IrSi4O10 [P4/ncc] was studied in HSE06+D3, where its D_calc equals 3.643 g/cm3, its mean nearest-neighbor separation equals 1.628 Å, its a-axis length equals 7.397 Å, its c lattice constant equals 15.48 Å and its mean Ir-site bond distance (CN = 4) equals 1.879 Å.
monoclinic B2S2O9 [C2, monoclinic] (at 1.5 GPa) was studied in HSE06+D3, where its average volume per atom equals 10.3 Å³ per atom.
Within DFT (r2SCAN), monoclinic Mo2ZnMgO8 [P2, monoclinic] (+2.25% shear strain between [010] and [001]) is found to have a mean nearest-neighbor separation of 1.855 Å, a shortest Mo–neighbor distance in the first coordination shell of 1.775 Å and a distance from Mo to its farthest first-shell neighbor of 1.905 Å.
orthorhombic NiFe2 [Immm, orthorhombic] (+2% biaxial strain in the (010) plane) was studied in DFT (PBEsol), where its density of electronic states g(E) within roughly 0.2 eV on either side of the Fermi level equals 0.843 states/eV per atom, its Fermi velocity averaged over the Fermi surface equals 3.067 10⁵ m/s, its spin polarization near EF equals -59.53 %, its largest on-site spin moment equals 2.607 μ_B, its strain-induced change in total energy equals 2.693 meV atom⁻¹ and its average in-plane stress (tensile positive) equals 1.956 GPa.
Within DFT (PBEsol), tetragonal Al5Cu2 [I4/mmm, tetragonal] (-2.25% biaxial strain in the (100) plane) is found to have an average volume per atom of 14.4 Å³ per atom.
cubic CoTaSi [F-43m, cubic] was studied in SevenNet-l3i5 (machine-learned potential), where its longitudinal wave velocity of the polycrystalline aggregate equals 4.689 km/s, its speed of sound (shear waves, polycrystal) equals 1.806 km/s and its elastic-constant Debye temperature TD equals 246.7 K.
Within PET-OMat-S (machine-learned potential), Rb2PuCl6 [P-3m1] (remark: without LO-TO splitting) is found to have a maximum zone-center phonon frequency (no LO-TO splitting) of 285 cm^-1.
Ca2LiGa3Al4 [P-4m2] was studied in HSE12s, where its density of electronic states g(E) within roughly 0.2 eV on either side of the Fermi level equals 0.188 states/eV per atom.
triclinic AgNCO [P-1, triclinic] was studied in PBEsol+D3(BJ), where its average volume per atom equals 14.0 Å³ per atom.
Within r2SCAN+rVV10, orthorhombic Zr2HfC2 [Immm, orthorhombic] (remark: doubtful: it includes the strain energy of another functional's geometry) is found to have a formation energy from the elements of -0.90 eV/atom.
HgAlBSnO6 [R3] was studied in DFT (r2SCAN), where its theoretical smallest direct gap equals 1.985 eV.
Within hybrid DFT (HSE06), tetragonal MnMgRb2F6 [P4/mmm, tetragonal] (+0.5% biaxial strain in the (001) plane) (remark: not the ground state) is found to have a theoretical band gap Eg of 5.11 eV.
Within BLYP, orthorhombic MnV [Imma, orthorhombic] is found to have a theoretical band gap Eg of 0.00 eV.
Within PET-OMat-S (machine-learned potential), Ta2TiSiC4 [P3m1] is found to have a compression modulus of 184 GPa.
tetragonal In4CoMn3 [P4/mmm, tetragonal] was studied in DFT (PBEsol), where its D_calc equals 8.879 g/cm3, its mean nearest-neighbor separation equals 2.755 Å, its a-axis length equals 2.962 Å, its c lattice constant equals 14.56 Å and its first-shell ⟨d⟩ at the In site equals 2.855 Å.
Within DFT (PBEsol), rhombohedral Al3In2AsP4 [R3m, rhombohedral] (-0.8% biaxial strain in the (0001) plane) is found to have a harmonic average of the effective mass of holes over crystal directions of 0.255 m_0, a strain-induced change in total energy of 1.450 meV atom⁻¹ and an average in-plane stress (tensile positive) of -1.286 GPa.
Within DFT (PBEsol), Sr2CoNbO6 [Fm-3m] is found to have a formation energy from the elements of -2.60 eV/atom.
TaW8 [I4/mmm] was studied in DFT (PBEsol), where its average volume per atom equals 15.9 Å³ per atom.
Within DFT (PBEsol), MgZrIrAl [F-43m] (remark: without LO-TO splitting) is found to have a maximum zone-center phonon frequency (no LO-TO splitting) of 337 cm^-1.
monoclinic C10H4Bi2S2 [P21/c, monoclinic] (+2% biaxial strain in the (001) plane, other dimensions held) was studied in SG4, where its density of electronic states g(E) within roughly 0.4 eV on either side of the Fermi level equals 0.104 states/eV per atom.
Within DFT (r2SCAN), hexagonal Al3AuNi2Y3 [P-62m, hexagonal] is found to have a density of electronic states g(E) within roughly 0.2 eV on either side of the Fermi level of 0.694 states/eV per atom.
Within DFT (PBEsol), LaTaO4 [Pbca] (+1.2% biaxial strain in the (001) plane) is found to have a conduction-band effective mass of 0.58 m_0.
bcc V was studied in TM, where its average volume per atom equals 13.4 Å³ per atom. As measured, it has a volume of 13.89 Å³/atom (diffraction).
NbGeO4 [Cmmm] (+1% biaxial strain in the (001) plane) was studied in PET-OMAD-S (machine-learned potential), where its average volume per atom equals 10.7 Å³ per atom.
A sheet of SnMoS4 (+0.8% biaxial strain in its plane) was studied in optPBE-vdW, where its ionization energy equals 6.14 eV.
orthorhombic CuPtCe2Mg4 [Amm2, orthorhombic] (+2.25% shear strain between [100] and [010]) was studied in DFT (PBEsol), where its magnetic moment equals 0.21 Bohr magnetons per atom.
triclinic Cu3Li3P2S8 [P1, triclinic] was studied in PBEsol+D3 (remark: doubtful: it includes the strain energy of another functional's geometry), where its formation energy from the elements equals -0.76 eV/atom.
Within DFT (r2SCAN), trigonal BiInAu3 [P3m1, trigonal] is found to have an average volume per atom of 23.2 Å³ per atom.
Within DFT (r2SCAN), cubic SnPtLa [F-43m, cubic] is found to have a formation energy from the elements of -1.01 eV/atom.
Within TPSS, hexagonal AgZr3Hf3Sb2 [P-62m, hexagonal] is found to have a density of electronic states g(E) within roughly 0.2 eV on either side of the Fermi level of 0.675 states/eV per atom.
Al5GaN5As [P1] (+1.2% biaxial strain in the (001) plane) was studied in DFT (PBEsol), where its harmonic average of the effective mass of holes over crystal directions equals 0.717 m_0, its strain-induced change in total energy equals 2.956 meV atom⁻¹ and its average in-plane stress (tensile positive) equals 3.200 GPa.
rhombohedral SiBr3 [R-3, rhombohedral] was studied in rev-vdW-DF2, where its theoretical smallest direct gap equals 3.932 eV.